First-principles data

We ran DFT-PBE on a neutral Sn-on-Se antisite in SnCdSeTe (R3m) (28-atom cell) and found that its near-Fermi-level density of states (DOS, window half-width ≈ 0.4 eV) is 0.234 states/eV per atom.
When Cs2NO8I (I-4m2) is calculated with MACE-MPA-0 (machine-learned potential), the stiffness matrix element C44 is 3.45 GPa.
We ran DFT-PBE on P substituting for S in shandite-type Ni3Sn2S2 (R-3m) (25% P) and found that its unit-cell parameter a is 5.477 angstrom, its length of lattice vector c is 13.36 angstrom, its mean dopant–neighbour distance over the 3 closest atoms is 2.191 angstrom and its volume change per atom is -1.714 %.
When FeMoP(010) (Pnma) (3.6 Å slab) is calculated with optB88-vdW (remark: doubtful), the near-Fermi-level density of states (DOS, window half-width ≈ 0.2 eV) is 1.033 states/eV per atom.
When Cd at the Al position (Cd_{Al}) in layered α-AlLiO2 (+1% (0001) biaxial strain ({111} of the parent cubic lattice), 25% Cd-doped) is calculated with DFT-PBEsol, the unit-cell parameter a is 2.831 angstrom, the length of lattice vector c is 14.60 angstrom, the mean dopant–neighbour distance over the 6 closest atoms is 2.112 angstrom and the volume change per atom is 3.171 %.
When a neutral P antisite on the As site (P_{As}) (next to 2 Al and 2 In) in AlIn2PAs2 (Cm) (36-atom cell, μ_i = μ_i(pure element)) is calculated with MACE-MPA-0 (machine-learned potential), the E_form is -0.05 eV.
We ran MACE-MPA-0 (machine-learned potential) on LiNbO3-type MgSiO3 and found that its VRH shear modulus G is 133.8 GPa, its isotropic Young's modulus in the Voigt–Reuss–Hill (VRH) scheme is 332.8 GPa, its stiffness matrix element C11 is 447.0 GPa, its stiffness matrix element C12 is 151.6 GPa, its stiffness matrix element C13 is 99.82 GPa and its stiffness matrix element C33 is 367.6 GPa. Measurements on MgSiO3 (perovskite, Pnma) find a shear modulus of 184.2 GPa (298 K, Voigt-Reuss-Hill average). Measurements on MgSiO3 (phase not stated) find a Young's modulus of 90 GPa (ceramic).
When KMgAs (P63mc) is calculated with MACE-MPA-0 (machine-learned potential), the formation energy from the elements is -0.49 eV per atom.
When HfSrO3(100) (Pnma) (5.8 Å slab) is calculated with DFT-PBEsol, the electron affinity χ is 1.74 eV.
We ran GFN1-xTB (tight binding) on zinc-blende InP (F-43m) and found that its average volume per atom is 26.7 Å^3/atom. When InP (F-43m) is measured, the volume is 25.27 Å³/atom (diffraction).
When GaSb-I is calculated with DFT-PBE, the unit-cell parameter a is 6.211 angstrom. As measured, GaSb (F-43m) has a = 6.095 Å (298 K).
When N at the C position (N_{C}) (site 6 of 8) in HfSiC2 (P1) (on 1 of 16 sublattice sites) is calculated with PET-OMat-S (machine-learned potential), the ΔE_sub is -2.39 eV.